Computed values

PrNi [Cmcm]; vdW-DF3-opt2; lattice constant a: 3.824 Å; lattice constant b: 10.538 Å; lattice constant c: 4.316 Å [experiment: a = 3.831, b = 10.543, c = 4.369 Å (diffraction, on the paper's own axes)]
Na6Si3OS8 [P21/c]; GGA-PBE; formation energy: -1.21 eV/atom
ε-FeSi [P213]; PBE+D3; isotropic shear modulus: 157 GPa; isotropic Young's modulus: 386 GPa; isotropic Poisson's ratio: 0.230; elastic constant C11: 427 GPa; elastic constant C12: 144 GPa; elastic constant C13: 144 GPa [experiment: shear modulus = 116.5 GPa (ultrasonic interferometry with synchrotron X-rays), Young's modulus = 310 GPa, C11 = 316.7 GPa (single crystal, 300 K), C12 = 112.9 GPa (single crystal, 292.8 K, ultrasonic pulse-echo)]
CdI2-type TiCl2; HSE; volume: 26.7 Å³/atom
rock-salt CdO; RPBE; lattice constant a: 4.824 Å [experiment: a = 4.7 Å]
TbPO4 [I41/amd]; r2SCAN+D4; isotropic shear modulus: 65.4 GPa; isotropic Young's modulus: 172 GPa; isotropic Poisson's ratio: 0.318; elastic constant C11: 298 GPa; elastic constant C12: 31.7 GPa; elastic constant C13: 103 GPa
Cu3Au-type Pd3Sn; revPBE+D3; volume: 15.5 Å³/atom [experiment: volume = 15.71 Å³/atom (diffraction)]
PbVO2(SeO3)F [Pbca]; PBE0; calculated least direct gap: 5.03 eV